r²SCAN+rVV10 gives NaLiAgBi (No. 55) a calculated band gap of 0.0 eV.
DD-r²SCANH with spin-orbit coupling gives Cs2Nb3ReO12 (No. 160) a calculated band gap of 3.9 eV.
HSE06+D3 predicts that BPS4 (No. 23) has a calculated band gap of 3.0 eV. In the lab, BPS4 (alloy, Ibam) shows a band gap of 3.3 eV (UV-vis-NIR spectroscopy).
hybrid DFT (HSE06) gives Rb3NaV2O7 (No. 12) a calculated band gap of 5.1 eV.
hybrid DFT (HSE06) predicts that SrHgS2 (C2/m) has a calculated band gap of 3.2 eV.
r²SCAN+rVV10 gives Lu7Ru2Te2 (No. 44) a calculated band gap of 0.0 eV.
hybrid DFT (HSE06) gives FeSbO4 (No. 65) a calculated band gap of 3.1 eV.
hybrid DFT (HSE06) gives Ba2YAuO6 (No. 225) a calculated band gap of 3.4 eV.
HSE06+D3 gives KZnHF2 (No. 123) a calculated band gap of 3.5 eV.
hybrid DFT (HSE06) predicts that RhPS (No. 198) has a calculated band gap of 2.2 eV.
DFT (r2SCAN) predicts that YB3C3 (No. 67) has a calculated band gap of 0.0 eV.
DFT (r2SCAN) gives TlSeH (No. 129) a calculated band gap of 1.1 eV.
hybrid DFT (HSE06) gives InAlCl6 (No. 5) a calculated band gap of 5.2 eV.
DFT (r2SCAN) gives FrLaO2 (No. 122) a calculated band gap of 2.5 eV.
DD-r²SCANH with spin-orbit coupling gives HgAl2Te4 (No. 82) a calculated band gap of 1.9 eV.
hybrid DFT (HSE06) gives InTeI (No. 156) a calculated band gap of 1.8 eV.
hybrid DFT (HSE06) predicts that Rb2AgCl (No. 63) has a calculated band gap of 0.0 eV.
hybrid DFT (HSE06) gives Ca5Ti2Sb6 (Pbam) a calculated band gap of 0.9 eV.
GW (G0W0 from r²SCAN) predicts that Sr2GaTaO6 (No. 87) has a calculated band gap of 6.3 eV.
vdW-DF-cx gives SnF (No. 166) a calculated band gap of 0.0 eV.
hybrid DFT (HSE06) predicts that zinc-blende InSb (No. 216) has a calculated band gap of 0.4 eV. Experimentally, InSb (F-43m) has a band gap of 0.18 eV (sphalerite, at Γ).
r²SCAN+rVV10 gives LiRaF3 (No. 221) a calculated band gap of 7.8 eV.
hybrid DFT (HSE06) gives PbCdOCl2 (No. 14) a calculated band gap of 4.4 eV.
hybrid DFT (HSE06) gives HgWO4 (No. 15) a calculated band gap of 3.7 eV.